DFT results

| crystal | space group | case | expt. | method | remark | result |
|---|---|---|---|---|---|---|
| 3C-SiC | F-43m | +2% biaxial strain in the (111) plane | unstrained SiC (3C (zinc blende), F-43m): highest zone-centre phonon = 797.5 cm⁻¹ (292 K, FTIR reflectance) | PBE | without LO-TO splitting | highest optical phonon frequency at Γ 767 cm⁻¹ |
| magnesium zinc selenide (Mg5ZnSe6) | R3 | - | - | LDA | doubtful | lowest Γ-point phonon frequency excluding acoustic modes (imaginary reported as negative) 48.42 cm⁻¹ |
| GeSi9 | I-4 | - | - | SevenNet-0 (machine-learned potential) | - | C44 52.40 GPa; Voigt-Reuss-Hill Poisson ratio ν_VRH 0.280; Vickers hardness (empirical model) 6.954 GPa; vL (polycrystal) 7.591 km s⁻¹; transverse elastic wave velocity in the polycrystal 4.199 km s⁻¹; elastic Debye temperature θD 507.4 K |
| Zr2Si4C5Ge | P3m1 | - | - | rev-vdW-DF2 | - | density of states N(E) averaged over approximately EF ± 0.4 eV 0.132 states/eV per atom |
| niobium vanadium oxide (Nb3VO8) | P2/m | - | - | SevenNet-0 (machine-learned potential) | - | volume 12.3 Å³ per atom |
| tungsten molybdenum selenide (WMoSe4) | P-6m2 | +4.5% (0001) biaxial strain | Mo0.5W0.5Se2 (monolayer, P63/mmc): optical gap = 1.63 eV (monolayer, 12 K, photoluminescence) | GW (G0W0@PBE) | doubtful | theoretical bandgap 0.74 eV |
| TaNbAsP | Imm2 | -1.6% (100) biaxial strain | - | PBEsol | - | largest Nb–ligand distance in the first coordination shell 2.573 Å; strain perpendicular to the (100) plane 1.429 % |
| palladium oxide | Fm-3m | - | - | r2SCAN | doubtful: a missing or small moment may come from starting with too little spin, or none | relative energy vs. the P42/mmc polymorph 492.6 meV/atom |
| ZrS2 | P21/c | - | - | PBE | - | theoretical smallest valence-to-conduction band gap at the same k-point 0.927 eV |
| intermetallic Co3Pt2Ni3 | P4mm | - | - | PET-OMat-S (machine-learned potential) | - | C44 131.5 GPa |
| Zr2CN | P4/mmm | - | - | PBE | - | formation energy from the elements -1.39 eV atom⁻¹ |
| MgHfTiO5 | Amm2 | - | - | PBEsol | - | unit-cell edge length a 10.18 Å; unit-cell parameter b 3.856 Å; c lattice constant 9.995 Å; crystal density 5.596 g/cc; avg. NN distance rNN 1.953 Å; shortest Ti–neighbor distance in the first coordination shell 1.800 Å |